Formula; Space group; System; Theory; Remark; Result; measured
FePd3; Pm-3m; in the unit cell of Ni3Fe; GGA-PBEsol; -; "density of states within about 0.2 eV of the Fermi energy 0.984 states/eV per atom; Fermi-surface average of vF 3.073 10⁵ m/s; degree of spin polarisation around EF -51.87 %; max. atomic spin moment ms 2.760 μB; isotropically averaged Drude plasma energy 7.289 eV; ρ0λ averaged over transport directions 5.608 10⁻¹⁶ Ω m²"; unstrained FePd3 (ordered AuCu3 type, Pm-3m): ordered moment 2.73 μB (for Fe)
Ca2HfO6Sn; Fm-3m; -; GGA-PBE; -; formation energy per atom -2.66 eV/atom; -
AsF5; I4/m; at 2 GPa; LDA; -; volume 10.7 Å³/atom; AsF5 (P63/mmc) at ambient pressure: volume 15.42 Å³/atom (diffraction)
ORbSeY; Pmm2; -; GGA-PBE; -; frequency of the lowest Γ-point optical mode (negative values denote imaginary frequencies) 45.23 cm⁻¹; -
GeSi3C3Sn; C2; +4.5% biaxial strain in the (001) plane; GGA-PBEsol; doubtful: the gap is so narrow that the bands may be inverted; direction-averaged hole mass mh (harmonic mean) 0.493 m_e; -
MoNbSe8W2; Pmm2; (010) in-plane biaxial strain of -0.75%; GFN1-xTB (tight binding); -; "density of states within about 0.4 eV of the Fermi energy 0.308 states/eV per atom; total energy per atom referenced to zero strain 1.095 meV per atom; avg. in-plane stress (+ = tension) -1.282 GPa"; -
Pb3ZrTi2O9; P4mm; +3% biaxial strain in the (001) plane; GGA-PBEsol; -; "direction-averaged hole mass mh (harmonic mean) 0.555 m_e; total energy per atom referenced to zero strain 13.64 meV per atom; avg. in-plane stress (+ = tension) 5.897 GPa"; -
CSi4Sn3; Pm; at p = 1 GPa; SevenNet-0 (machine-learned potential); -; volume 22.1 Å³/atom; -
Ga2In2PSb3; R3m; in the unit cell of In2Ga2AsSb3; GGA-PBE; -; theoretical bandgap 0.00 eV; -
rock-salt SrTe; Fm-3m; +2.4% uniaxial strain along [001]; SevenNet-0 (machine-learned potential); -; volume 38.7 Å³/atom; -
InNi2Ti2; P4_2/mnm; -; GGA-PBE; -; volume 15.0 Å³/atom; -
CdO6Sn2Zn; R3; under +3.6% shear between [0001] and [11-20]; GGA-PBE; -; "mean NN distance 2.082 Å; smallest first-neighbour distance of cadmium 2.215 Å; d_max from Cd to its first coordination shell 2.593 Å"; -
Cl3CsCu; C222_1; -; GGA-PBEsol; -; d_max from Cl to its first coordination shell 2.345 Å; -
ordered Ge0.2Sn0.8C; R3m; -; rev-vdW-DF2; -; density of states within about 0.2 eV of the Fermi energy 0.198 states/eV per atom; -
Al2GaInSe6; Cm; -; GGA-PBE; -; direction-averaged hole mass mh (harmonic mean) 0.793 m_e; -
Nd2CuO4; I4/mmm; -; GGA-PBE; -; volume 13.0 Å³/atom; volume 13.53 Å³/atom (diffraction)